| crystal | symmetry | system | theory | remark | result | expt. |
|---|---|---|---|---|---|---|
| OsTeSe | Pmn2₁, orthorhombic | - | r2SCAN50 | - | theoretical VBM–CBM gap 3.40 eV | - |
| RbMg₄SbBi₂ | P4/mmm, tetragonal | - | HLE17 | - | theoretical VBM–CBM gap 1.19 eV | - |
| tetradymite-type Bi₂Te₂Se | R3̄m, rhombohedral | uniaxial strain ∥ [11̄00]: -1.5% | rVV10 | without LO-TO splitting | maximum zone-center phonon frequency (no LO-TO splitting) 143 cm⁻¹ | unstrained Bi2Te2Se (R-3m): highest zone-centre phonon 157.7 cm⁻¹ (8 K, Raman scattering) |
| Hf₂NbC₂ | R3̄m, rhombohedral | - | GGA-PBEsol | - | electronic density of states near the Fermi level (within about 0.2 eV) 0.670 states/eV per atom; stiffness matrix element C11 361.1 GPa; stiffness matrix element C12 76.23 GPa; stiffness matrix element C13 99.65 GPa; stiffness matrix element C33 339.1 GPa; stiffness matrix element C44 10.07 GPa | - |
| Mg₂ZnN₂ | I4/mmm, tetragonal | uniaxial strain ∥ [100]: +2% | GGA-PBEsol | - | cell volume per atom 12.0 Å^3/atom | - |
| potassium bismuth tungstate | I4̄, tetragonal | - | r²SCAN | - | cell volume per atom 14.2 Å^3/atom | - |
| Ni3MgC | Pm-3m | - | r²SCAN | doubtful: the cells may be in different spin or electronic states, so their differences needn't come from the stated change | cell volume per atom 10.8 Å^3/atom | - |
| aluminum tetraoxycarbide | Cmc2₁, orthorhombic | uniaxial strain ∥ [001]: +2.25% | HSE | - | theoretical Eg^dir 5.191 eV; E_strained − E_unstrained 3.303 meV per atom; applied uniaxial stress (σ > 0 for tension) 3.864 GPa | - |
| LaNbS₄ | C2/c, monoclinic | - | mTASK | doubtful | hole effective mass (harmonic mean over directions) 0.675 m0 | - |
| Hf₂ZrC₂ | R3̄m, rhombohedral | - | r2SCAN-L | - | electronic density of states near the Fermi level (within about 0.2 eV) 0.502 states/eV per atom | - |
| Ti₂W₂Co₂CuPt | Fmmm, orthorhombic | - | HSEsol | - | electronic density of states near the Fermi level (within about 0.4 eV) 0.607 states/eV per atom; ω_max(Γ) of the simulation cell 343.1 cm⁻¹; excess enthalpy over a mechanical mixture of Pmmm TiWCoPt and Pmmm TiWCoCu 13.43 meV per atom | - |
| Sr₂MnO₃ | Immm, orthorhombic | - | GAM | - | cell volume per atom 15.7 Å^3/atom | - |
| KScS₂ | P3̄m1, trigonal | - | HSE | - | theoretical VBM–CBM gap 2.88 eV | - |
| ordered ZrS₀.₅Se₀.₅Te | P3m1, trigonal | under 1.5 GPa pressure | r²SCAN | - | theoretical VBM–CBM gap 0.00 eV | - |
| ScPtNi2 | P4/mmm | at 10 GPa | MACE-MPA-0 (machine-learned potential) | without LO-TO splitting | maximum zone-center phonon frequency (no LO-TO splitting) 276 cm⁻¹ | - |
| CdCuOS | P4/nmm, tetragonal | biaxially strained by -0.75% in the (100) plane | GGA-PBEsol | - | cell volume per atom 15.6 Å^3/atom | - |